Simulation summary

Al2AsIn2PSb2 in Fmm2, No. 42 | DFT (r2SCAN) | cell volume per atom: 28 Å3/atom
AsB5PSb3 in R3m, No. 160, -1.5% biaxial strain in the (10-10) plane | DFT (PBEsol) | cell volume per atom: 15 Å3/atom
AlBIr4Tl4 in C2/m, No. 12 | hybrid DFT (HSE06) | cell volume per atom: 18 Å3/atom
GeSe2O6 in P21/c | r2SCAN+D3(BJ) | cell volume per atom: 14 Å3/atom
1T-hafnium(IV) sulfide in P-3m1, No. 164, +2.4% uniaxial strain along [1-100] | rev-vdW-DF2 | cell volume per atom: 22 Å3/atom
GaMg in R-3m, No. 166 | DFT (PBEsol) | cell volume per atom: 19 Å3/atom [measured: GaMg (I41/a): volume 19.16 Å³/atom (diffraction)]
AsBeLi in P4/nmm, No. 129, -3% biaxial strain in the (100) plane | PET-OMat-S (machine-learned potential) | cell volume per atom: 14 Å3/atom [measured: unstrained AsBeLi (P4/nmm): volume 14.57 Å³/atom (diffraction)]
H6O2ICl in R3m, -3% biaxial strain in the (0001) plane | r2SCAN+D3(BJ) | cell volume per atom: 14 Å3/atom
Ag2CdSiSe3Te in Cm, -3% biaxial strain in the (100) plane | DFT (PBEsol) | cell volume per atom: 25 Å3/atom
As3Ga5PSb in R3m, No. 160 | r2SCAN+D3(BJ)-ATM | cell volume per atom: 23 Å3/atom
AlAs2Ga2InN2 in Pm, No. 6, +3% biaxial strain in the (001) plane | r2SCAN+SOC | cell volume per atom: 18 Å3/atom
FeNi3 in P4/mmm | MACE-MPA-0 (machine-learned potential) (remark: not the ground state) | cell volume per atom: 11 Å3/atom [measured: FeNi3 (Pm-3m): volume 11.14 Å³/atom (diffraction)]
PbTi2SnO6 in Amm2, +2.4% biaxial strain in the (001) plane | SevenNet-0 (machine-learned potential) | cell volume per atom: 14 Å3/atom
Al3GaN2Sb2 in P-4m2, No. 115 | SCAN+rVV10 | cell volume per atom: 18 Å3/atom
Pd2ScZn2 in P-3m1, No. 164 | DFT (r2SCAN) | cell volume per atom: 17 Å3/atom
nickel monoselenide in P4_2/mmc, No. 131 | PET-MAD-S 1.6 (machine-learned potential) | cell volume per atom: 18 Å3/atom [measured: NiSe (P63/mmc): volume 15.55 Å³/atom (diffraction)]
Ca5As5P3 in Cm | PET-OMAD-S+D3(BJ) (machine-learned potential) | cell volume per atom: 22 Å3/atom
GeOTi2 in R3m, No. 160 | DFT-LDA | cell volume per atom: 12 Å3/atom
2H-tungsten(IV) selenide | GFN1-xTB (tight binding) | cell volume per atom: 19 Å3/atom [measured: volume 20.15 Å³/atom (diffraction)]
Ba3NbO9SrTa in P3m1, No. 156 | DFT (PBEsol) | cell volume per atom: 15 Å3/atom
AlBGa3P5 in Imm2, No. 44 | PET-MAD-S 1.6 (machine-learned potential) | cell volume per atom: 18 Å3/atom
Sc2HfZrTi4Sb4 in Amm2 | MS0 | cell volume per atom: 20 Å3/atom
ordered Ba0.8Ca0.2Te in I4/mmm, No. 139 | rev-vdW-DF2 | cell volume per atom: 41 Å3/atom
Mo2Ta in P4/nmm, No. 129 | DFT (r2SCAN) | cell volume per atom: 16 Å3/atom
PbZn4SeTe4 in I4/mmm | DFT (PBEsol) | cell volume per atom: 24 Å3/atom
Ca2NiPdZn in Imm2, No. 44, at 20 GPa | r2SCAN-L | cell volume per atom: 17 Å3/atom
Cu3KP2Rb2 in R-3m, No. 166 | DFT (r2SCAN) | cell volume per atom: 25 Å3/atom
Ge3SiTiW in C2, No. 5 | PET-OMAD-S (machine-learned potential) | cell volume per atom: 15 Å3/atom
AgSi3Sr in Fmm2, No. 42 | MACE-MPA-0 (machine-learned potential) | cell volume per atom: 20 Å3/atom
Cu2NbNi in Pmmn, No. 59 | SevenNet-0 (machine-learned potential) (remark: doubtful: it relaxed to a cell whose proportions differ from the given one's by over 8%) | cell volume per atom: 13 Å3/atom
Al3AuLa3Si2 in P-62m, No. 189 | DFT-LDA | cell volume per atom: 21 Å3/atom
CaCdF4 in P4/mmm, No. 123, 1 + 1 superlattice | DFT-LDA | cell volume per atom: 13 Å3/atom